Within r²SCAN, a neutral B interstitial in La3Fe2Cu2Si4 [Immm] (33-atom cell, from the pure elements) is found to have a ΔE_f of 1.6 eV.
The neutral V(N) defect (site 2 of 5) in ordered Ga0.2Al0.8N [Cm, No. 8] (50-atom cell, from the pure elements) was studied in r²SCAN, where its ΔE_f equals 5.1 eV.
vacancy-ordered double perovskite K2TiCl6(111) [Fm-3m, No. 225] (5.6 Å film) was studied in HSE06, where its E_surf equals 0.1 J m-2.
The (10-10) surface of Fe2Co3Ga [P-3m1] (6.9 Å film) was studied in r²SCAN+rVV10, where its magnetic moment equals 1.8 Bohr magnetons per atom.
Within HSE12s, the (101) surface of Sn4SbAs2 [I-42m] (10.5 Å film) is found to have a near-Fermi-level density of states (DOS, window half-width ≈ 0.2 eV) of 0.478 states/eV per atom.
Within r²SCAN, Ag3TeSeS2F [Cm] (remark: doubtful: the cell and its end members may not have kept one structure) is found to have a mixing enthalpy with respect to R3m Ag3TeS3F and R3m Ag3TeSe3F of -3.134 meV atom⁻¹.
Cd3Zn2SeTe4(11-20) [R3m, No. 160] (6.6 Å film) was studied in r²SCAN, where its E_surf equals 0.3 J m-2.
The Mg(Sc) defect in Sc2Ni3Zn [P63/mmc, No. 194] (1 in 12) was studied in LDA, where its near-Fermi-level density of states (DOS, window half-width ≈ 0.4 eV) equals 0.640 states/eV per atom.
Co4Ag4Cu3Ru [Cm, No. 8] was studied in r²SCAN, where its theoretical density equals 9.651 g/cc, its average nearest-neighbor distance equals 2.514 Å, its cell parameter a equals 9.009 Å, its b equals 5.475 Å, its length of lattice vector c equals 7.618 Å and its cell angle beta (conventional cell) equals 118.6 °.
CoCu5Al4 [C2/m] was studied in PET-OMat-S (machine-learned potential), where its compression modulus equals 120 GPa.
2H-SiC [P63mc, No. 186] was studied in GGA-PBEsol, where its V/N equals 10 Å³ per atom. When it is measured, the volume is 10.34 Å³/atom (diffraction).
Al2B2N3As(010) [Cm, No. 8] (6.6 Å film) was studied in optB88-vdW, where its calculated E_gap equals 0.9 eV.
The Al(Ge) defect (site 2 of 3) in Ge3Sb2SeTe5 [P1, No. 1] (1 in 9) was studied in r²SCAN+rVV10, where its near-Fermi-level density of states (DOS, window half-width ≈ 0.4 eV) equals 0.254 states/eV per atom.
Within SG4, GeSi5(001) [P2/c, No. 13] (12.3 Å film, hydrogen-capped) is found to have an ionization energy of 4.9 eV.
Within GGA-PBEsol, BaCuGa2 [Cmcm] is found to have a near-Fermi-level density of states (DOS, window half-width ≈ 0.2 eV) of 0.487 states/eV per atom, a shear modulus (VRH average) of 27.97 GPa, an isotropic Young's modulus in the Voigt–Reuss–Hill (VRH) scheme of 71.36 GPa, an isotropic Poisson ratio (VRH) of 0.276, a longitudinal sound velocity v_l (polycrystalline) of 3.753 km/s and a speed of sound (shear waves, polycrystal) of 2.088 km/s.
ordered GaSe0.75S0.25 [Pmc21, No. 26] was studied in rVV10, where its hole eff. mass (directional harmonic avg.) equals 0.185 m₀, its shear modulus (VRH average) equals 17.58 GPa, its isotropic Young's modulus in the Voigt–Reuss–Hill (VRH) scheme equals 44.58 GPa and its isotropic Poisson ratio (VRH) equals 0.268.
The neutral V(Ca) defect in CaSnO3 [P21/c, No. 14] (40-atom cell) was studied in DD-r²SCANH, where its calculated largest eigenvalue gap in the neighborhood of the Fermi level equals 2.209 eV, its calculated electronic gap between occupied and empty levels equals 1.764 eV, its M_tot per cell equals 2 Bohr magnetons and its largest local magnetic moment (spin contribution) equals 0.787 Bohr magnetons. In experiments on undoped CaSnO3 (perovskite, Pnma), the optical gap is 4.44 eV.
Within r²SCAN, the Sn(Ni) defect in fcc Ni (1 in 27) is found to have a near-Fermi-level density of states (DOS, window half-width ≈ 0.4 eV) of 1.182 states/eV per atom, an electron spin polarization in an energy window around E_F of -71.11 % and a largest local magnetic moment (spin contribution) of 0.801 Bohr magnetons.
Within HSE06, the neutral In(Au) defect in AuInSb [F-43m, No. 216] (48-atom cell, from the pure elements) (remark: doubtful: it includes the strain energy of another functional's geometry) is found to have a ΔE_f of 0.7 eV.
Within LDA, the neutral V(Rb) defect in RbLaS2 [R-3m, No. 166] (28-atom cell, from the pure elements) (remark: doubtful: it includes the strain energy of another functional's geometry) is found to have a ΔE_f of 3.9 eV.
Within HSE12s, the (10-11) surface of hexagonal diamond Si [P63/mmc] (7.3 Å film, hydrogen-capped) is found to have an ionization energy of 5.2 eV.
A free-standing 2D crystal of GeAs2Te4 [R-3m, No. 166] (1 layer) was studied in HISS, where its ionization energy equals 5.0 eV.
Within LDA, the neutral V(S) defect (site 1 of 4) in Li2CoSnS4 [Pc, No. 7] (32-atom cell) is found to have a M_tot per cell of 12 Bohr magnetons and a largest local magnetic moment (spin contribution) of 2.321 Bohr magnetons.
Within LDA, RhAl4Ge(110) [I41/amd, No. 141] (8.4 Å film) (remark: doubtful: it includes the strain energy of another functional's geometry) is found to have an E_surf of 1.4 J m-2.
Within GGA-PBEsol, MnCo4Pd(110) [P2/m, No. 10] (4.4 Å film) (remark: doubtful) is found to have an electron spin polarization in an energy window around E_F of -69.38 %.
Within HSE06, Ti5Nb(010) [Amm2, No. 38] (9.8 Å film) (remark: doubtful: it includes the strain energy of another functional's geometry) is found to have an E_surf of 2.0 J m-2.
Al2BP2As [I-4m2, No. 119] was studied in r²SCAN+D4+SOC, where its electron band mass equals 0.34 m₀.
Within vdW-DF-cx, the O(Cl) defect in Cs2SeF2Cl4 [I4/mmm, No. 139] (1 in 16) is found to have a M_tot per cell of 1 Bohr magnetons and a largest local magnetic moment (spin contribution) of 0.309 Bohr magnetons.
Within HSE06, the neutral V(Sn) defect (site 3 of 3) in ordered Si0.5Sn0.5 [C2, No. 5] (30-atom cell) is found to have a calculated electronic gap between occupied and empty levels of 0.000 eV.
Within GGA-PBEsol, the neutral V(Mg) defect in ordered Mg0.2Zn0.8 [C2/m, No. 12] (30-atom cell) is found to have a near-Fermi-level density of states (DOS, window half-width ≈ 0.4 eV) of 0.322 states/eV per atom.
Within r²SCAN, the Pt(Fe) defect in L12 Ni3Fe (1 in 8) is found to have a near-Fermi-level density of states (DOS, window half-width ≈ 0.4 eV) of 0.685 states/eV per atom, an electron spin polarization in an energy window around E_F of -59.04 %, a M_tot per cell of 39.48 Bohr magnetons and a largest local magnetic moment (spin contribution) of 3.230 Bohr magnetons.
Ta3In(110) [P4/mmm, No. 123] (4.8 Å film) was studied in PET-OMat-S (machine-learned potential), where its E_surf equals 1.7 J m-2.